First-principles data

LiCo4Be2B (I4/mmm) by r²SCAN => mean atomic volume 8.9 Å3/atom
manganese disulphide (MnS2) (Pnnm) by r²SCAN+rVV10 => mean atomic volume 18.5 Å3/atom [expt.: MnS2 (Pa-3): volume 18.76 Å³/atom (diffraction)]
Li2Cu2HfSe4 (P222) by GGA-PBE => mean atomic volume 22.7 Å3/atom
TcFe2ZnO6 (R32) by r²SCAN => mean atomic volume 10.3 Å3/atom
Zn2MgP2 (P-3m1) by r²SCAN+rVV10 => mean atomic volume 17.1 Å3/atom
TaTeSe (P6_3mc) by r²SCAN+D4 => mean atomic volume 25.3 Å3/atom
Li3ScBr6 (C2/m) by r²SCAN => mean atomic volume 25.1 Å3/atom
In5Pt3Pr (Amm2) by r²SCAN => mean atomic volume 21.5 Å3/atom
Ni2MnMg (Fm-3m) by r²SCAN => mean atomic volume 12.8 Å3/atom
Cu10Ir5Os2Ta3 (P4/mmm) by GGA-PBE => mean atomic volume 13.7 Å3/atom
Ir2Sn3Se3 (R-3) by GGA-PBE => mean atomic volume 23.7 Å3/atom
CsRbPdI4 (I-4m2) by r²SCAN+rVV10 => mean atomic volume 46.7 Å3/atom
SnKCsI6 (P3) by r²SCAN+rVV10 => mean atomic volume 43.6 Å3/atom
CdPtF6 (R-3) by r²SCAN => mean atomic volume 13.8 Å3/atom [expt.: volume 13.82 Å³/atom (diffraction)]
Sn4Cu4La3 (Immm) by r²SCAN => mean atomic volume 22.9 Å3/atom
AuCsCl2 (P6_3/mmc) by HSEsol => mean atomic volume 47.6 Å3/atom